Calculated properties

lead chlorophosphate (Pb<sub>5</sub>(PO<sub>4</sub>)<sub>3</sub>Cl) [#176] / r²SCAN / number of 2p electrons per oxygen atom in filled states 5.0 / occupied O 2p band center relative to the valence band maximum -2.94 eV / number of 3p electrons per chlorine atom in filled states 5.5 / occupied Cl 3p band center relative to the valence band maximum -1.75 eV
BaTiRuP2 [I-4m2], 99Ru Mössbauer spectrum / r²SCAN / isomeric shift of ruthenium referred to Ru metal -0.34 mm/s / eQV_zz(Ru) 0.12 mm/s / Ru-site V<sub>zz</sub> 1.60 ×10²¹ V/m² / Ru-site field-gradient asymmetry parameter 0.00
RhO(PO<sub>4</sub>) [#15] / r²SCAN / D(E<sub>F</sub>) 0.28 per eV per atom
BaPdScS<sub>3</sub> [#63] / r²SCAN / Ba 5d partial density of states at the Fermi level per eV per Ba atom 0.11 / Pd 4d partial density of states at the Fermi level per eV per Pd atom 1.43 / Sc 3d partial density of states at the Fermi level per eV per Sc atom 0.19 / S 3p partial density of states at the Fermi level per eV per S atom 0.57
MnC6H2O4N2·2H2O [P-1, #2] / r2SCAN+rVV10 / electron effective mass m* 2.10 m0
Sc<sub>3</sub>WC<sub>3</sub> [#63] / r²SCAN / D(E<sub>F</sub>) 0.56 per eV per atom
LaNi [Cmcm] / r²SCAN / shortest Ni–Ni distance 2.69 angstrom / NN La–Ni separation 2.96 angstrom
C6H7ClN4O2 [C2/c] / r2SCAN+rVV10 / cell volume per atom 10 Å3/atom [observed: volume 10.18 Å³/atom (120 K, diffraction)]
Sc<sub>2</sub>Ti<sub>2</sub>O<sub>5</sub>Se<sub>2</sub> [#139] / r²SCAN / shear modulus μ 38.9 GPa / Young's modulus E 91.1 GPa / Poisson's ratio 0.17 / ρ 4.13 g/cm^3 / B 25.5 GPa / universal anisotropy index (5G_V/G<sub>R</sub> + K<sub>V</sub>/K<sub>R</sub> − 6) 6.0
C<sub>5</sub>H<sub>6</sub>S<sub>4</sub> [#15] / r2SCAN+rVV10 / second-order elastic constant C<sub>11</sub> 13.8 GPa / second-order elastic constant C<sub>12</sub> 7.1 GPa / second-order elastic constant C<sub>13</sub> 12.2 GPa / second-order elastic constant C<sub>22</sub> 16.8 GPa / second-order elastic constant C<sub>23</sub> 5.6 GPa / second-order elastic constant C<sub>33</sub> 18.5 GPa
Mg<sub>2</sub>IrAu [#139] / r²SCAN / D(E<sub>F</sub>) 0.24 per eV per atom
BiMgZnO<sub>4</sub> [#74] / r²SCAN / ⟨q<sub>Bader</sub>⟩(Bi) 2.14 e / ⟨q<sub>Bader</sub>⟩(Mg) 1.75 e / ⟨q<sub>Bader</sub>⟩(Zn) 1.32 e / ⟨q<sub>Bader</sub>⟩(O) -1.30 e
Ba<sub>2</sub>LaAu [#99] / r²SCAN / ΔH<sub>f</sub> -0.4 eV/atom
BeCr2PaO6 [P1] / r2SCAN+U / hull distance 291 meV per atom / ρ 6.55 g/cm^3 / formation enthalpy with spin-orbit coupling -2.711 eV/atom
Cs<sub>2</sub>Ni<sub>2</sub>PdS<sub>4</sub> [#69] / r2SCAN+rVV10 / m<sub>h</sub>* along a 2.8 m0 / hole effective mass along the b axis 4.0 m0 / m*<sub>h</sub>,∥c 34 m0
Ba<sub>8</sub>Pd<sub>2</sub>Pt<sub>3</sub> [#12] / r²SCAN / total DOS at the Fermi energy calculated with SOC 0.40 per eV per atom